{"formula": "Sr3YFeN4", "sg": "P-6c2", "xc": "r²SCAN", "calculated band gap [eV]": 0.00}
{"formula": "SrMnO2", "sg": "P6_3mc", "xc": "r²SCAN", "density [g/cm³]": 4.68, "energy above competing phases [meV/atom]": 166, "cohesive energy [eV/atom]": 5.00}
{"formula": "Co3Si", "sg": "P6_3/mmc", "case": "(10-10)-oriented surface", "xc": "r²SCAN", "work function [eV]": 4.73}
{"formula": "PdCrSe3", "sg": "P2/m", "xc": "HSE06+D3", "calculated band gap [eV]": 0.00}
{"formula": "PtTi4N3", "sg": "R-3m", "xc": "r²SCAN", "calculated band gap [eV]": 0.00}
{"formula": "BaY2Te4", "sg": "Pnma", "xc": "r²SCAN", "volume [Å³ per atom]": 36.0, "observed": "volume 34.95 Å³/atom (diffraction)"}
{"formula": "Na4YTi3Se8", "sg": "R-3m", "xc": "r²SCAN", "calculated band gap with spin-orbit coupling [eV]": 0.27}
{"formula": "Ni2ZrRuCl12", "sg": "Pc", "xc": "r2SCAN+U+rVV10", "formation energy [eV per atom]": -1.24}
{"formula": "Ba2NiSeO6", "sg": "P6_3mc", "xc": "r2SCAN+U", "bulk modulus [GPa]": 106}
{"formula": "Co2PdTe2", "sg": "I4/mmm", "case": "double counting: fixed, bands: r2scan, kelvin: 600", "xc": "r2SCAN+DMFT at 600 K with a fixed double counting, paramagnetic", "paramagnet's gap by DMFT [eV]": 0.0, "paramagnet's largest lasting local moment along one axis by DMFT [μB]": 0.74, "largest instantaneous local moment along one axis by DMFT [μB]": 1.55}
{"formula": "Pt2SnVSe6", "sg": "Pm", "xc": "r2SCAN+rVV10", "volume [Å³ per atom]": 21.5}
{"formula": "Sc2Tc2O7", "sg": "Fd-3m", "xc": "r²SCAN", "calculated band gap [eV]": 1.29}